Simulation summary

Task: estimate the DFT-PBEsol result for CO2 [C2, monoclinic] (-3% biaxial strain in the (001) plane, other dimensions held) (remark: without LO-TO splitting).
Answer: highest zone-center phonon frequency 1348 cm⁻¹
Experimentally, CO2 (alpha-CO2 (cubic), Pa-3) has a highest zone-centre phonon of 2344 cm⁻¹ (film, 65 K, infrared transmission spectroscopy).

Task: estimate the DFT-PBEsol result for Cs2Na2ZrS3Se [P1, triclinic] (on the lattice of Cs2Ag2ZrS3Se).
Answer: mean distance to the nearest neighbour 2.679 Å and mean distance from the Na site to its 4 nearest neighbours 2.697 Å

Q: What does HSEsol+SOC give for Hf2ZrRh [P4/mmm] (-0.8% uniaxial strain along [110])?
A: The volume is 19.2 Å³ per atom.

Task: estimate the hybrid DFT (HSE06) result for B2 NiMn [Pm-3m] (+4.5% uniaxial strain along [001], other dimensions held).
Answer: density of states within about 0.2 eV of the Fermi level 0.132 states/eV per atom, spin polarisation near the Fermi level 99.91 %, largest spin moment on one atom 4.110 μB, energy relative to the unstrained cell 14.29 meV/atom and uniaxial stress, positive in tension 7.955 GPa

Task: estimate the BEEF-vdW result for ordered Ta3Al0.5Ga0.5 [Pm-3, cubic].
Answer: volume 17.6 Å³ per atom

Task: estimate the hybrid DFT (HSE06) result for Na2CdGeSe4 [I-42m, tetragonal].
Answer: calculated band gap 2.26 eV

Task: estimate the OFR2 result for ScHf3N4 (scandium hafnium nitride) [Pm-3m, cubic].
Answer: volume 11.3 Å³ per atom

Q: What does DFT (r2SCAN) give for ordered HgS0.25Te0.75 [Pmm2, orthorhombic]?
A: The calculated band gap is 0.00 eV.

Task: estimate the DFT-PBEsol result for the Ti-Ga compound Ti5Ga [Cmmm, orthorhombic] (+2% uniaxial strain along [001]).
Answer: lowest optical phonon at the zone centre (negative if imaginary) 155.6 cm⁻¹

Q: What does hybrid DFT (HSE06) give for Rb2HfF6 [P-3m1]?
A: The calculated band gap is 9.54 eV.

Q: What does DFT (LDA) give for ordered Mg0.5Hg0.5S [R-3m, rhombohedral] (remark: without LO-TO splitting)?
A: The highest zone-center phonon frequency is 414 cm⁻¹.

Q: What does TM give for GaAl4N2Sb3 [I-4m2, tetragonal]?
A: The formation energy is -0.13 eV per atom.

Q: What does DFT (LDA) give for Ir4As4TeSe3 [R3, rhombohedral] (remark: doubtful)?
A: The mean electron effective mass is 0.91 electron masses.

Q: What does DFT (LDA) give for Zn2OS [I-42d, tetragonal]?
A: The elastic constant C33 is 151.4 GPa, the elastic constant C44 is 61.71 GPa, the Poisson's ratio (Hill average) is 0.349, the longitudinal speed of sound in a polycrystal is 5.788 km/s, the transverse speed of sound in a polycrystal is 2.784 km/s and the elastic Debye temperature is 380.4 K.

Q: What does r²SCAN+SOC give for the Au-Sn compound Au7Sn [Fm-3m, cubic]?
A: The volume is 18.0 Å³ per atom.

Q: What does HSE06+D3(BJ) give for CS2 [C2/c, monoclinic]?
A: The calculated smallest direct gap is 3.747 eV.